optB86b-vdW gives Si2CGe (P3m1) (P = 16 GPa) a theoretical Eg of 0.0 eV. LDA predicts that InGaNAs (R3m) (under biaxial strain of +2% in the (11-20) plane) (remark: doubtful) has an energy relative to the unstrained structure of 4.904 meV atom⁻¹. HSEsol predicts that Sb2STe2 (R3m) has a theoretical Eg of 0.7 eV. LAK gives Hf2Ti2NbN5 (Cm) a density of states within about 0.2 eV of the Fermi energy of 0.290 states/eV per atom. revPBE+D3 predicts that chalcopyrite MgSiN2 has a volume of 11 Å³/atom. LDA predicts that ZnSnGe2O4 (I4mm) has a B0 of 76 GPa. PBE gives BiIn2GaO6 (R3) an elastic-constant Debye temperature TD of 370.2 K. PET-OMat-S (machine-learned potential) gives Mn3Co4 (R-3m) (ε_biax = -3% in the (0001) plane, all other strains zero) an energy relative to the unstrained structure of 44.49 meV atom⁻¹ and an average in-plane stress (σxx + σyy)/2 (tensile > 0) of -26.66 GPa. PET-MAD-S 1.6+D3(BJ) (machine-learned potential) predicts that Ba2Ti2N3F3 (P-4m2) has a ΔHf of -2.6 eV atom⁻¹. PBEsol predicts that K2Sb4S7 (C2/c) has a volume of 26 Å³/atom. When it is measured, the volume is 27.20 Å³/atom (diffraction). MACE-MPA-0 (machine-learned potential) gives RuPtMn2 (F-43m) (remark: not the ground state) a volume of 14 Å³/atom. PBEsol gives GeSi2N4 (Cc) (under biaxial strain of -2.25% in the (001) plane) a lattice parameter a of 6.391 Å, a b lattice parameter of 9.122 Å, a c-axis lattice parameter of 5.695 Å, a calculated density of 4.459 g/cm3, a mean nearest-neighbour distance of 1.737 Å and a d_min(Ge–first shell) of 1.803 Å. PBEsol predicts that BaNi2As2 (C2/m) has a d_min(Ni–first shell) of 2.319 Å and a distance from Ni to its farthest first-shell neighbor of 2.373 Å. PBEsol predicts that Sr2CaGa3Sn3H3 (R3) (remark: doubtful) has an effective mass of electrons of 0.30 m₀. r²SCAN predicts that BaPbTi2O6 (Pmm2) (-2% uniaxial strain along [001]) (remark: doubtful) has a reciprocal of the direction-averaged inverse hole effective mass of 0.982 m₀. PBEsol gives rock-salt YAs a density of states within about 0.2 eV of the Fermi energy of 0.117 states/eV per atom, a ħω_p (directional average) of 2.557 eV and a ρ0λ averaged over transport directions of 54.96 10⁻¹⁶ Ω m². PET-OMat-S (machine-learned potential) gives Ta2W2GeSi7 (Imm2) a volume of 14 Å³/atom. PBEsol+SOC predicts that TiMoSe2 (P-3m1) has a density of states within about 0.2 eV of the Fermi energy of 0.783 states/eV per atom and a mean magnitude of the group velocity on the Fermi surface of 3.458 10⁵ m/s. PET-OMat-S+D3(BJ) (machine-learned potential) predicts that Zn2CdO3 (Cmc21) (+2% biaxial strain in the (001) plane) has a volume of 14 Å³/atom. MACE-MPA-0 (machine-learned potential) predicts that Ga2In2PSb3 (R3m) has a ΔHf of -0.1 eV atom⁻¹. PBEsol predicts that Cr2GeO4F2 (Pnma) (remark: not the ground state) has a largest local spin magnetic moment μ_spin of 2.329 μB. r²SCAN gives BaCaTi2O6 (P4/mmm) (P = 4 GPa) (remark: doubtful) a reciprocal of the direction-averaged inverse hole effective mass of 1.199 m₀. PBEsol predicts that TiZnGa2 (P4/mmm) ([001] axis strained uniaxially by +1.5%) has a theoretical Eg of 0.0 eV. PBE gives BaSrTi2O6 (Pm) a d_min(Ba–first shell) of 2.785 Å and a distance from Ba to its farthest first-shell neighbor of 3.024 Å. PBE predicts that In2AlAs3 (I-4m2) (-2.4% biaxial strain in the (110) plane) has a theoretical min. direct gap of 0.150 eV. r²SCAN gives Tl4MnBiF9 (Pmc21) a largest local spin magnetic moment μ_spin of 4.610 μB. r²SCAN predicts that SrMnGe2O7 (Cmcm) has a largest local spin magnetic moment μ_spin of 2.520 μB. r²SCAN predicts that HfWO5 (I4mm) (P = 8 GPa) has a volume change of -5.825 %. PW91 gives WZ InP an elastic tensor component C33 of 119.3 GPa and an elastic tensor component C44 of 25.86 GPa. r²SCAN+D3(BJ) predicts that BiOI (Pnma) has a theoretical min. direct gap of 2.507 eV. Measurements on BiOI (P4/nmm) find a smallest direct gap of 1.94 eV (298 K, optical absorption). LDA predicts that WMo6CrN8 (Pm) has a density of states within about 0.4 eV of the Fermi energy of 0.455 states/eV per atom. PBEsol predicts that BaNi2PAs (I4mm) (under biaxial strain of -0.5% in the (001) plane) (remark: doubtful: the k-mesh, or the interpolation on it, may be too coarse) has a density of states within about 0.2 eV of the Fermi energy of 0.758 states/eV per atom.